First-principles data

Within HSE, a two-dimensional crystal of WPBr is found to have a calculated smallest valence-to-conduction band gap at the same k-point of 1.055 eV. Within MS2, CuAu-I GaAlAs2 (remark: doubtful: it includes the strain energy of another functional's geometry) is found to have an energy per atom referenced to the Pmc21 structure of -8.51 meV atom⁻¹. L10 CoNi was studied in LDA, where its mean density of states in a window of roughly ±0.2 eV centred on E_F equals 1.121 states/eV per atom, its mean Fermi velocity ⟨v_F⟩ equals 3.369 10⁵ m/s, its spin polarization around the Fermi energy equals -73.75 % and its largest single-site spin moment (m_max) equals 1.689 Bohr magnetons. When CoNi (alloy, Fm-3m) is measured, the ordered moment is 1.8 μB (for Co, neutron diffuse scattering). simple cubic arsenic was studied in optB86b-vdW, where its mean atomic volume equals 20 Å3/atom. When As (R-3m) is measured, the volume is 21.52 Å³/atom (299 K, diffraction). Within GGA-PBEsol, tetragonal AlBSb2 (P-4m2) is found to have a mean atomic volume of 23 Å3/atom. Within MACE-MPA-0 (machine-learned potential), rhombohedral vanadium aluminum oxide (VAlO3) (R32) is found to have a mean atomic volume of 10 Å3/atom. β-sodium gallate was studied in SevenNet-0+D3(BJ) (machine-learned potential), where its bulk modulus B_0 equals 75 GPa. Within LDA, a two-dimensional crystal of hafnium zirconium sulfide (HfZrS4) is found to have a hole effective mass (harmonic mean over directions) of 0.238 mₑ.